DFT results

Zr₂CaO₅ (Cmcm) by r²SCAN -> ε_inf 3.73, lowest zone-centre optical mode frequency 88 cm⁻¹, highest zone-centre vibrational frequency including the LO shift 795 cm⁻¹
Al₄Mg₃O₉ (P-1) by HSE06 -> ε_inf 2.88, lowest zone-centre optical mode frequency 107 cm⁻¹, highest zone-centre vibrational frequency including the LO shift 854 cm⁻¹
NbYO₄ (P2/c) by r²SCAN -> ε_inf 4.55, lowest zone-centre optical mode frequency 138 cm⁻¹, highest zone-centre vibrational frequency including the LO shift 842 cm⁻¹
ordered CaHf₀.₅Zr₀.₅O₃ (P2₁/c) by r²SCAN -> ε_inf 4.18, lowest zone-centre optical mode frequency 91 cm⁻¹, highest zone-centre vibrational frequency including the LO shift 782 cm⁻¹
Mo₂Ba₃O₉ (P6₃/mmc) by r2SCAN+U -> ε_inf 3.78, lowest zone-centre optical mode frequency -99 cm⁻¹, highest zone-centre vibrational frequency including the LO shift 876 cm⁻¹
SrAcAlTiO6 (F-43m) by HSE06 -> ε_inf 4.35, lowest zone-centre optical mode frequency 87 cm⁻¹, highest zone-centre vibrational frequency including the LO shift 802 cm⁻¹
Ca6HfO8 (Fm-3m) by HSE06 -> ε_inf 3.21, lowest zone-centre optical mode frequency 119 cm⁻¹, highest zone-centre vibrational frequency including the LO shift 625 cm⁻¹
Mg₂Te₃O₈ (C2/c) by r²SCAN -> ε_inf 3.69, lowest zone-centre optical mode frequency 64 cm⁻¹, highest zone-centre vibrational frequency including the LO shift 795 cm⁻¹
Hf₂Tm₂O₇ (P1) by HSE06 -> ε_inf 3.95, lowest zone-centre optical mode frequency 77 cm⁻¹, highest zone-centre vibrational frequency including the LO shift 788 cm⁻¹
Hf₂B₂O₇ (Pnma) by HSE06 -> ε_inf 3.72, lowest zone-centre optical mode frequency 80 cm⁻¹, highest zone-centre vibrational frequency including the LO shift 1206 cm⁻¹
HfAl₂O₅ (Cmcm) by r²SCAN -> ε_inf 3.34, lowest zone-centre optical mode frequency 52 cm⁻¹, highest zone-centre vibrational frequency including the LO shift 932 cm⁻¹
YAlO3 (Pnma) by r²SCAN -> ε_inf 3.84, lowest zone-centre optical mode frequency 130 cm⁻¹, highest zone-centre vibrational frequency including the LO shift 761 cm⁻¹ [experiment: electronic permittivity 3.7 (orthorhombic distorted perovskite (Pbnm), single crystal, along c, 300 K, spectroscopic ellipsometry)]
TaLaO₄ (Pna2₁) by r²SCAN -> ε_inf 4.71, lowest zone-centre optical mode frequency 39 cm⁻¹, highest zone-centre vibrational frequency including the LO shift 882 cm⁻¹, mean infrared-active phonon frequency 112 cm⁻¹ [experiment: TaLaO4 (monoclinic P21/c): electronic permittivity 4.63 (ceramic, 300 K, infrared reflectivity fit)]
perovskite YGaO3 (Pnma) by r²SCAN -> ε_inf 4.20, lowest zone-centre optical mode frequency 108 cm⁻¹, highest zone-centre vibrational frequency including the LO shift 671 cm⁻¹
TaPaBaO₆ (Pna2₁) by r²SCAN -> ε_inf 4.38, lowest zone-centre optical mode frequency 48 cm⁻¹, highest zone-centre vibrational frequency including the LO shift 836 cm⁻¹
Zr₃GeO₈ (P-43m) by r²SCAN -> ε_inf 4.85, lowest zone-centre optical mode frequency 147 cm⁻¹, highest zone-centre vibrational frequency including the LO shift 767 cm⁻¹